DFT results

When C4 N5 S3 (P1̄) is calculated with optPBE-vdW, the density of states within about 0.4 eV of the Fermi level is 0.195 states/eV per atom. We ran TPSS on Ge1 O4 Sn1 (Cmmm) (biaxial ε∥ = -1.2%, (100) plane) and found that its hole mass (harmonic mean over directions) is 1.338 m_e, its energy relative to the unstrained cell is 7.226 meV/atom and its mean in-plane stress, positive in tension is -6.336 GPa. We ran PBEsol on Ca2 N3 Ru2 (C2/m) and found that its volume is 14 Å³/atom. When BaYCuS2Te (Cmcm) (on the lattice of BaLaCuS2Te) is calculated with SCAN0, the calculated band gap is 2.3 eV. When Ta5CN4 (R-3m) (at 1.5 GPa) is calculated with r2SCAN, the lattice constant a is 3.124 Å, the lattice constant c is 38.05 Å, the density is 15.07 g/cm³, the mean distance to the nearest neighbour is 2.184 Å, the shortest distance from Ta to its first shell of neighbours is 2.162 Å and the longest distance from Ta to its first shell of neighbours is 2.280 Å. When Co2 Ni2 Pt3 (Cm) is calculated with r2SCAN, the magnetic moment is 0.9 μB/atom. We ran PET-OMat-S (machine-learned potential) on Co2 Ga1 Hf1 (P4₂/mmc) and found that its shear modulus (Hill average) is 67.02 GPa, its Young's modulus (Hill average) is 174.9 GPa, its highest zone-centre vibration of the computed cell is 235.5 cm⁻¹, its energy relative to the Fm-3m order is 110.5 meV/atom, its Poisson's ratio (Hill average) is 0.305 and its longitudinal speed of sound in a polycrystal is 4.673 km/s. When F6 H1 Pd1 (C2/m) (biaxial ε∥ = -1.5%, (001) plane) is calculated with PBEsol+DMFT, the largest lasting moment of a d shell in the paramagnet is 0.580 μB and the largest instantaneous moment of a d shell is 1.327 μB. When Hf2 Mo1 Pb1 (P4/mmm) is calculated with OFR2, the density of states within about 0.2 eV of the Fermi level is 0.450 states/eV per atom and the mean Fermi velocity is 4.557 10⁵ m/s. When Hg2 S5 Se2 Zn5 (R3m) (+1.6% (0001) biaxial strain, out-of-plane dimension fixed) is calculated with PBEsol, the electron effective mass is 0.08 m_e. When S2 Sb9 Se4 (P1̄) is calculated with PET-OMAD-S (machine-learned potential), the bulk modulus is 49 GPa. We ran PBEsol on Li₃VO₄ (lithium orthovanadate) (P2/c) (under uniaxial strain of -1% in the [010] direction) and found that its hole mass (harmonic mean over directions) is 1.364 m_e, its energy relative to the unstrained cell is 0.574 meV/atom and its uniaxial stress, positive in tension is -1.774 GPa. When Nb2 S4 Te2 W1 (P3m1) is calculated with rev-vdW-DF2, the volume is 22 Å³/atom. When SnNS3 (R-3) (-3.6% uniaxial strain along [11-20], other dimensions held) is calculated with rev-vdW-DF2, the density of states within about 0.2 eV of the Fermi level is 0.230 states/eV per atom, the energy relative to the unstrained cell is 4.685 meV/atom and the uniaxial stress, positive in tension is -2.077 GPa. When Ni3 Ti1 (Pmmn) is calculated with r2SCAN+rVV10, the density of states within about 0.2 eV of the Fermi level is 0.467 states/eV per atom. When Mg1 Pb4 S3 Se2 (I4mm) (shear strain of +3% between the [100] and [001] directions) is calculated with r2SCAN (remark: doubtful: the cells may differ in a second way, such as a distortion that only some of them made, so their differences needn't come from the stated change), the electron effective mass is 0.33 m_e. We ran MACE-MPA-0 (machine-learned potential) on Cr1 Ir6 W1 (P4/mmm) (remark: without LO-TO splitting) and found that its highest zone-center phonon is 199 cm-1. We ran HSE06 on NaLiMgZrSe4 (P2/m) (-0.5% uniaxial strain along [100]) and found that its volume is 22 Å³/atom. We ran rev-vdW-DF2 on Cu₂O (cuprous oxide) (P4₂/mnm) and found that its calculated band gap is 0.0 eV. In the lab, Cu2O (cuprite, Pn-3m) shows a band gap of 2.06 eV. When Ca1 Pb2 Te3 (I4/mmm) is calculated with PBEsol, the volume is 33 Å³/atom. We ran HSE06 on LiVO3 (R-3) and found that its calculated band gap is 4.2 eV. Experimentally, LiVO3 (C2/c) has a band gap of 3.1 eV (powder, 295 K, diffuse reflectance). When As2 S2 Se1 (R3̄m) (keeping the Sc₂S₂Se lattice) is calculated with SCAN, the electron effective mass is 0.18 m_e. We ran PBEsol on Hg3 S4 Zn1 (P4̄3m) (chemically ordered, P4̄2m) and found that its energy relative to the P-43m order is 0.000 meV/atom. When Np1 Sn3 (P4/mmm) (biaxial ε∥ = +0.5%, (100) plane) is calculated with r2SCAN, the volume is 26 Å³/atom. Experimentally, unstrained Np1 Sn3 (Pm-3m) has a volume of 24.77 Å³/atom (diffraction).